## YMoAlC (P2/c)
r2SCAN results
net magnetic moment μ: 0.00 Bohr magnetons per atom

## GeB2Se5 (Cmcm, No. 63)
r2SCAN+rVV10 results
heat of formation: -0.14 eV per atom

## Ba3B19O7 (C2, No. 5)
r2SCAN results
crystal density: 4.17 g cm⁻³
E_hull (compound itself excluded from the hull): 44 meV/atom
cohesive energy: 6.33 eV per atom

## La3Cr2N6 (I4/mmm, No. 139), double counting: following, bands: r2scan, kelvin: 600
r2SCAN+DMFT at 600 K results
share of the density of states projected onto magnetic ions at the poorer gap edge in dynamical mean-field theory (0 if there is no gap or a wide band sets it): 0.00 %

## (H3O)Fe2O(AsF5)(AsF6)3F2 (C2/m, No. 12)
r2SCAN+U+rVV10 results
site magnetic moment (max.): 3.75 μB
saturation magnetization: 0.00 T
ferromagnetic stabilization energy relative to the lowest competing magnetic order: -227.7 meV per magnetic atom

## K3MnGa2O6(OH)4 (P1)
r2SCAN results
average volume per atom: 14.3 Å3/atom

## TiSbCO5 (P2_1/c, No. 14)
r2SCAN+U+rVV10 results
average volume per atom: 12.2 Å3/atom

## HfMoSb (I4/mmm, No. 139)
r2SCAN results
average volume per atom: 21.1 Å3/atom

## MgAl3O (P3m1)
r2SCAN results
crystal density: 2.97 g cm⁻³
E_hull (compound itself excluded from the hull): 112 meV/atom
cohesive energy: 4.14 eV per atom
D(E_F): 0.25 per eV per atom

## NbCoP (Pnma)
r2SCAN results
site magnetic moment (max.): 0.74 μB
saturation magnetization: 0.23 T
absolute DOS spin polarization at E_F: 17 %
ferromagnetic stabilization energy relative to the lowest competing magnetic order: 19 meV per magnetic atom

## chalcopyrite LiGaTe2 (I-42d)
r2SCANh results
computed minimum direct band gap: 2.73 eV
computed band-gap energy (incl. SOC): 2.34 eV
crystal density: 4.60 g cm⁻³
E_hull (compound itself excluded from the hull): -33 meV/atom
expt.: band gap 2.31 eV (chalcopyrite), band gap 2.41 eV

## CuCd3Os4O14 (C2, No. 5)
r2SCAN+U results
heat of formation: -1.24 eV per atom